Computed values

LDA predicts that Ta8MnFeP2 (space group P422) (1 + 1 superlattice) has a total magnetic moment per atom of 0.05 μB per atom.
HSE06+D3(BJ) gives CrMnS4 (space group P-6m2) (1 + 1 superlattice) a total magnetic moment per atom of 0.45 μB per atom.
WC predicts that triiron aluminide (space group Fm-3m) has a total magnetic moment per atom of 1.43 μB per atom. In the lab, it shows a saturation moment per atom of 1.3 μB.
HSE06 predicts that TmCsO2 (space group R-3m) has a total magnetic moment per atom of 0.50 μB per atom.
MVS predicts that Co4Ni (space group Immm) has a total magnetic moment per atom of 1.59 μB per atom.
r2SCAN gives LaYCo2Bi4 (space group P4mm) (1 + 1 superlattice) a total magnetic moment per atom of 0.33 μB per atom.
PBEsol predicts that Ni3Cu3Pt2Co4 (space group Pmm2) (1 + 1 superlattice) has a total magnetic moment per atom of 0.77 μB per atom.
HSE06 predicts that CoMg2Ba (space group Cmcm) has a total magnetic moment per atom of 0.38 μB per atom.
PBEsol predicts that Zr2Mn2Zn6CuHg (space group R3m) (2 + 2 superlattice) has a total magnetic moment per atom of 0.25 μB per atom.
vdW-DF-cx predicts that CuF2 (space group P42/mnm) (remark: doubtful: the run may have ended in a false, metastable or unconverged electronic or spin state) has a total magnetic moment per atom of 0.00 μB per atom.
WC gives MnLi2Br2Cl2 (space group Pmm2) (2 + 2 superlattice) a total magnetic moment per atom of 0.71 μB per atom.
HSE06 gives Gd2BiO2 (space group I4/mmm) a total magnetic moment per atom of 2.80 μB per atom.
PBEsol gives InPd2CoSb (space group P-6m2) (remark: doubtful) a total magnetic moment per atom of 0.05 μB per atom.
PBEsol predicts that NiPt2CoFe2 (space group P4mm) has a total magnetic moment per atom of 1.47 μB per atom.
r2SCAN gives Ag4Au2PtNi (space group Pc) (2 + 2 superlattice) a total magnetic moment per atom of 0.11 μB per atom.
revTPSS predicts that WMoSn2O8 (space group Imm2) (1 + 1 superlattice) has a total magnetic moment per atom of 0.22 μB per atom.
mBEEF predicts that NiCo (space group P4/nmm) has a total magnetic moment per atom of 1.27 μB per atom. In experiments on NiCo (Fm-3m), the saturation moment per atom is 1.2 μB (extrapolated to 0 K and infinite field, magnetic induction).
PBEsol gives Al2Gd (space group P6/mmm) a total magnetic moment per atom of 2.36 μB per atom. As measured, Al2Gd (MgCu2 type, Fd-3m) has a saturation moment per atom of 2.37 μB (single crystal, 4.2 K, induction magnetometry).
r2SCAN gives Mn2CoGa (space group F-43m) (remark: doubtful: the run may have ended in a false, metastable or unconverged electronic or spin state) a total magnetic moment per atom of 2.00 μB per atom. In experiments on it, the saturation moment per atom is 0.505 μB (polycrystal, SQUID magnetometry at 5 K in 5 T).
PBEsol gives Ir6FeCr (space group Pmma) (2 + 2 superlattice) (remark: not the ground state) a total magnetic moment per atom of 0.47 μB per atom.
WC gives Ni3CoSe4 (space group P-43m) a total magnetic moment per atom of 0.18 μB per atom.
HSE06 gives EuCuSeF (space group P4/nmm) a total magnetic moment per atom of 1.75 μB per atom.
PBEsol+SOC predicts that Al2Co2SiGe (space group P4mm) (1 + 1 superlattice) (remark: doubtful) has a total magnetic moment per atom of 0.09 μB per atom.
SCAN gives FeCoNiPt (space group Pm) (2 + 2 superlattice) a total magnetic moment per atom of 1.48 μB per atom. Measurements on FeCoNiPt (alloy, Fm-3m) find a saturation moment per atom of 1.452 μB (50 K, isothermal magnetization).